At the PBE level, Ta<sub>3</sub>WMo<sub>4</sub>N<sub>4</sub> (P4mm) (+1.5% (001) biaxial strain) shows an electronic density of states near the Fermi level (within about 0.4 eV) of 0.333 states/eV per atom.
At the PBEsol level, HfTi3Si4 (P21/m) shows an electronic density of states near the Fermi level (within about 0.4 eV) of 0.392 states/eV per atom.
According to r²SCAN+SOC, ReMo2TiS8 (Pmm2) (+1% isotropic strain within the (010) plane) has an electronic density of states near the Fermi level (within about 0.4 eV) of 0.396 states/eV per atom.
According to PBEsol, HfWNb2O8 (#47) has an electronic density of states near the Fermi level (within about 0.4 eV) of 0.476 states/eV per atom.
At the PBEsol level, Ru<sub>3</sub>O<sub>4</sub> (I4<sub>1</sub>/amd) (cell parameters taken from Fe<sub>3</sub>O<sub>4</sub>) shows an electronic density of states near the Fermi level (within about 0.4 eV) of 0.964 states/eV per atom, a spin polarization near E<sub>F</sub> of -11.09 % and a maximum atom-resolved spin moment of 0.267 μB.
According to optB88-vdW, Fe<sub>2</sub>CoNi (P4/mmm) has an electronic density of states near the Fermi level (within about 0.4 eV) of 1.229 states/eV per atom, a spin polarization near E<sub>F</sub> of -11.01 % and a maximum atom-resolved spin moment of 2.522 μB.
According to PBEsol, Si3C2Ge (Cm) (-0.8% biaxial strain in the (001) plane) has an electronic density of states near the Fermi level (within about 0.4 eV) of 0.148 states/eV per atom and an average in-plane stress (σ<sub>xx</sub> + σ<sub>yy</sub>)/2 (tensile > 0) of -2.297 GPa.
According to LDA, Al3B3N4As2 (Cm) has an electronic density of states near the Fermi level (within about 0.4 eV) of 0.184 states/eV per atom.
At the LDA level, WMo<sub>2</sub>VS<sub>8</sub> (Imm2) shows an electronic density of states near the Fermi level (within about 0.4 eV) of 0.274 states/eV per atom.
According to revPBE, NbVN<sub>2</sub> (P-6) (-3% (0001) biaxial strain) has an electronic density of states near the Fermi level (within about 0.4 eV) of 0.140 states/eV per atom.
At the revTPSS level, BaPb3 (R-3m) (-2.25% biaxial strain in the (0001) plane) shows an electronic density of states near the Fermi level (within about 0.4 eV) of 0.493 states/eV per atom.
At the PBEsol level, beta-Fe<sub>2</sub>PO<sub>5</sub> (ε_[110] = +0.5%, uniaxial) shows an electronic density of states near the Fermi level (within about 0.4 eV) of 0.529 states/eV per atom, a maximum atom-resolved spin moment of 3.542 μB, an elastic strain energy of 0.179 meV atom⁻¹ and a σ<sub>uniaxial</sub> (tensile > 0) of 0.879 GPa. Experiment gives unstrained Fe2PO5 (Pnma) an ordered moment of 4.22 μB (for Fe, the larger of two iron sites, at 12.1 K).
According to GFN1-xTB (tight binding), Ge<sub>2</sub>Si<sub>4</sub>C (Cm) (-1% (010) biaxial strain) has an electronic density of states near the Fermi level (within about 0.4 eV) of 0.099 states/eV per atom.
According to PBE+D3(BJ), WNbS3Te (P-6m2) (-1.6% uniaxial strain along [11-20]) has an electronic density of states near the Fermi level (within about 0.4 eV) of 0.384 states/eV per atom, an elastic strain energy of 2.623 meV atom⁻¹ and a σ<sub>uniaxial</sub> (tensile > 0) of -2.630 GPa.
According to PBE+D3(BJ), WMo3Te8 (Pm) (at 8 GPa) has an electronic density of states near the Fermi level (within about 0.4 eV) of 0.340 states/eV per atom.
At the r²SCAN+rVV10 level, alpha-Ti<sub>3</sub>C<sub>2</sub>Si shows an electronic density of states near the Fermi level (within about 0.4 eV) of 0.300 states/eV per atom.
At the PBE level, TaW<sub>3</sub>C<sub>2</sub> (P6<sub>3</sub>/mmc) shows an electronic density of states near the Fermi level (within about 0.4 eV) of 0.653 states/eV per atom.
At the MS2 level, ordered W<sub>0.375</sub>Mo<sub>0.625</sub>N (P3m1) (under 6 GPa) shows an electronic density of states near the Fermi level (within about 0.4 eV) of 0.349 states/eV per atom.
According to PBEsol, Ta<sub>2</sub>NbCo<sub>9</sub> (P-3m1) (ε_[11-20] = +1.5%, uniaxial) has an electronic density of states near the Fermi level (within about 0.4 eV) of 1.098 states/eV per atom, an elastic strain energy of 3.002 meV atom⁻¹ and a σ<sub>uniaxial</sub> (tensile > 0) of 5.535 GPa.
According to AM05, BeVMn (Ama2) (+0.5% (001) biaxial strain) has an electronic density of states near the Fermi level (within about 0.4 eV) of 0.835 states/eV per atom.
At the PBE level, HfTi<sub>2</sub>Ta<sub>3</sub>N<sub>6</sub> (Pmm2) ([001] axis strained by +1.5%, remaining dimensions unchanged) shows an electronic density of states near the Fermi level (within about 0.4 eV) of 0.426 states/eV per atom, an elastic strain energy of 3.484 meV atom⁻¹ and a σ<sub>uniaxial</sub> (tensile > 0) of 6.660 GPa.
According to LDA, Pd<sub>8</sub>Pb<sub>3</sub>Si (P-6m2) (under 8 GPa) has an electronic density of states near the Fermi level (within about 0.4 eV) of 0.446 states/eV per atom.
According to PBEsol, Pb<sub>2</sub>FeNbO<sub>6</sub> (Fm-3m) (opposite spins on successive (001) layers) (remark: doubtful) has an electronic density of states near the Fermi level (within about 0.4 eV) of 0.357 states/eV per atom.
According to PBE+D3(BJ), NbSeTe (P-6m2) (ordering with P-6m2 symmetry, 30% of pairs unlike) (remark: doubtful) has an electronic density of states near the Fermi level (within about 0.4 eV) of 0.818 states/eV per atom.
At the LDA level, Fe4Co3Pd (Im-3m) (remark: doubtful) shows an electronic density of states near the Fermi level (within about 0.4 eV) of 1.167 states/eV per atom.
According to PBE, MnFePtNi (Pmm2) (-0.5% (001) biaxial strain) has an electronic density of states near the Fermi level (within about 0.4 eV) of 0.960 states/eV per atom, a maximum atom-resolved spin moment of 3.503 μB, an elastic strain energy of 0.631 meV atom⁻¹ and an average in-plane stress (σ<sub>xx</sub> + σ<sub>yy</sub>)/2 (tensile > 0) of -1.502 GPa.
According to PBEsol, CsW<sub>3</sub>Cl<sub>9</sub> (P-3) (+1.6% (0001) biaxial strain) (remark: doubtful: the average over energy may be far from the value at the Fermi level itself, and can even change the other way) has an electronic density of states near the Fermi level (within about 0.4 eV) of 0.412 states/eV per atom.
According to r²SCAN, spinel iron indium sulfide (ε_[001] = +3.6%, uniaxial) has an electronic density of states near the Fermi level (within about 0.4 eV) of 0.251 states/eV per atom, a spin polarization near E<sub>F</sub> of -99.82 % and a maximum atom-resolved spin moment of 3.264 μB.
At the optB88-vdW level, ordered W<sub>0.75</sub>Mo<sub>0.25</sub>Si<sub>2</sub> (C2/m) shows an electronic density of states near the Fermi level (within about 0.4 eV) of 0.133 states/eV per atom.
At the PBEsol level, B<sub>7</sub>N<sub>6</sub>Sb (I-4m2) shows an electronic density of states near the Fermi level (within about 0.4 eV) of 0.075 states/eV per atom.
At the PBE level, Sn<sub>6</sub>GePb<sub>9</sub> (R3m) shows an electronic density of states near the Fermi level (within about 0.4 eV) of 0.281 states/eV per atom.
According to SCAN, TiTaNbC<sub>3</sub> (P-3m1) (ordering with P-3m1 symmetry, 33% of pairs unlike) has an electronic density of states near the Fermi level (within about 0.4 eV) of 0.317 states/eV per atom.